Calculated properties

TaSSe, sheet, using the MoSSe cell parameters
functional: DFT (PBEsol)
density of states N(E) averaged over approximately EF ± 0.2 eV: 0.889 states/eV per atom

ReSSe in P6_3mc, hexagonal
functional: optB88-vdW
density of states N(E) averaged over approximately EF ± 0.2 eV: 0.761 states/eV per atom

MnFeCo3Ni3 in P4mm, tetragonal, under biaxial strain of +3.6% in the (001) plane, other dimensions fixed
functional: SCAN
density of states N(E) averaged over approximately EF ± 0.2 eV: 0.668 states/eV per atom
spin polarization ratio near the Fermi energy: -57.89 %
largest atomic spin magnetic moment: 3.540 μ_B

Bi4SeS2 in R-3m, rhombohedral
functional: mBEEF
density of states N(E) averaged over approximately EF ± 0.2 eV: 0.159 states/eV per atom

Mn3Ge in Pm-3m, cubic, all spins aligned parallel
functional: DFT (PBEsol)
density of states N(E) averaged over approximately EF ± 0.2 eV: 1.130 states/eV per atom
Fermi velocity averaged over the Fermi surface: 1.836 10⁵ m/s
spin polarization ratio near the Fermi energy: 61.46 %
largest atomic spin magnetic moment: 1.693 μ_B
measured: Mn3Ge (P63/mmc): ordered moment 2.5 μB (for Mn, roughly, at 100 K, by neutron diffraction, on a powder)

B3N2As in Fmm2, orthorhombic
functional: rev-vdW-DF2
density of states N(E) averaged over approximately EF ± 0.2 eV: 0.145 states/eV per atom

Ir3Pd5 in P4/mmm, tetragonal
functional: TPSS
density of states N(E) averaged over approximately EF ± 0.2 eV: 1.580 states/eV per atom

NbMo in Pm-3m, cubic
functional: DFT-LDA
density of states N(E) averaged over approximately EF ± 0.2 eV: 0.555 states/eV per atom
Fermi velocity averaged over the Fermi surface: 8.886 10⁵ m/s
energy relative to the Imm2 phase: -26.92 meV/atom

Ta4Mo3Ir in Pmmm, orthorhombic, +2.4% (001) biaxial strain
functional: DFT-LDA
density of states N(E) averaged over approximately EF ± 0.2 eV: 0.576 states/eV per atom

AsTe in Fm-3m, +2.4% shear strain between [001] and [110]
functional: DFT-LDA
density of states N(E) averaged over approximately EF ± 0.2 eV: 0.495 states/eV per atom
Fermi velocity averaged over the Fermi surface: 15.72 10⁵ m/s

UPb in I4_1/amd, tetragonal
functional: LDA (VWN)
density of states N(E) averaged over approximately EF ± 0.2 eV: 2.510 states/eV per atom
Fermi velocity averaged over the Fermi surface: 1.474 10⁵ m/s
spin polarization ratio near the Fermi energy: 65.49 %
largest atomic spin magnetic moment: 2.273 μ_B

VTe3 in Cmcm, orthorhombic, at 1 GPa
functional: DFT-LDA
density of states N(E) averaged over approximately EF ± 0.2 eV: 0.516 states/eV per atom

BaCo2Si in P6_3/mmc, hexagonal
functional: r2SCAN meta-GGA
density of states N(E) averaged over approximately EF ± 0.2 eV: 0.351 states/eV per atom
spin polarization ratio near the Fermi energy: 5.95 %
largest atomic spin magnetic moment: 1.706 μ_B

Sb3S4 in C2/m, monoclinic
functional: vdW-DF-cx
density of states N(E) averaged over approximately EF ± 0.2 eV: 0.237 states/eV per atom

Hf2TlC in P63/mmc, +3% uniaxial strain along [0001], other dimensions held
functional: DFT (PBEsol)
density of states N(E) averaged over approximately EF ± 0.2 eV: 0.242 states/eV per atom
energy relative to the unstrained structure: 10.26 meV/atom
uniaxial stress σ (positive in tension): 6.837 GPa

Zn8Sn in I4/mmm, tetragonal
functional: DFT (PBEsol)
density of states N(E) averaged over approximately EF ± 0.2 eV: 0.285 states/eV per atom

Ni3Sb in I4/mmm, tetragonal
functional: rVV10
density of states N(E) averaged over approximately EF ± 0.2 eV: 0.739 states/eV per atom
Fermi velocity averaged over the Fermi surface: 3.995 10⁵ m/s

Hf2Ti4PdSb in Pm, monoclinic
functional: SG4
density of states N(E) averaged over approximately EF ± 0.2 eV: 0.970 states/eV per atom

La2CoAg in P2_1/m, monoclinic
functional: r2SCAN meta-GGA
density of states N(E) averaged over approximately EF ± 0.2 eV: 0.701 states/eV per atom

Zr3AlN in Cmcm, orthorhombic, uniaxial [010] strain of +3%
functional: r2SCAN meta-GGA
density of states N(E) averaged over approximately EF ± 0.2 eV: 0.551 states/eV per atom
energy relative to the unstrained structure: 8.038 meV/atom
uniaxial stress σ (positive in tension): 4.671 GPa

HfCuIn in P-62m, +0.5% biaxial strain in the (0001) plane
functional: BLYP
density of states N(E) averaged over approximately EF ± 0.2 eV: 0.441 states/eV per atom
energy relative to the unstrained structure: 0.468 meV/atom
average in-plane normal stress (+ tensile, − compressive): 0.596 GPa

FeB-type titanium monosilicide
functional: r2SCAN+D3(BJ)-ATM
density of states N(E) averaged over approximately EF ± 0.2 eV: 0.273 states/eV per atom

A15 Mo3Sn in Pm-3n
functional: LAK
density of states N(E) averaged over approximately EF ± 0.2 eV: 0.563 states/eV per atom

Y3Pd2Mg in P4/mmm, tetragonal, using the Y3Pd2Al cell parameters
functional: HSE06 hybrid DFT
density of states N(E) averaged over approximately EF ± 0.2 eV: 0.680 states/eV per atom

Ti3Cr2 in I4/mmm, tetragonal
functional: HLE17
density of states N(E) averaged over approximately EF ± 0.2 eV: 1.714 states/eV per atom

Ta2Te3 in C2/m, monoclinic
functional: v2-sregTM
density of states N(E) averaged over approximately EF ± 0.2 eV: 0.369 states/eV per atom

La4PTe2Se in P2/m, monoclinic
functional: DFT (PBEsol)
density of states N(E) averaged over approximately EF ± 0.2 eV: 0.466 states/eV per atom
polycrystalline shear modulus in the Voigt-Reuss-Hill approximation: 35.08 GPa
E_VRH: 89.87 GPa
ν (Hill average): 0.281
polycrystalline longitudinal sound velocity: 4.230 km/s
polycrystalline transverse sound velocity: 2.335 km/s

2H-niobium diselenide in P6_3/mmc, hexagonal
functional: optB88-vdW
density of states N(E) averaged over approximately EF ± 0.2 eV: 0.993 states/eV per atom

Os3Ge in Pm-3m
functional: HSE06 hybrid DFT
density of states N(E) averaged over approximately EF ± 0.2 eV: 0.574 states/eV per atom
spin polarization ratio near the Fermi energy: -33.59 %
largest atomic spin magnetic moment: 0.909 μ_B

1T-TiSe2 in P-3m1, -1.5% uniaxial strain along [1-100]
functional: r2SCAN+D3(BJ)
density of states N(E) averaged over approximately EF ± 0.2 eV: 0.228 states/eV per atom
Fermi velocity averaged over the Fermi surface: 3.488 10⁵ m/s
energy relative to the unstrained structure: 1.981 meV/atom
uniaxial stress σ (positive in tension): -1.748 GPa

Ge2SnC2 in Ima2, orthorhombic
functional: TM
density of states N(E) averaged over approximately EF ± 0.2 eV: 0.375 states/eV per atom

Fe2Pt2CoNi2 in C2/m, monoclinic
functional: DFT (PBEsol)
density of states N(E) averaged over approximately EF ± 0.2 eV: 0.932 states/eV per atom
spin polarization ratio near the Fermi energy: -63.86 %
largest atomic spin magnetic moment: 2.762 μ_B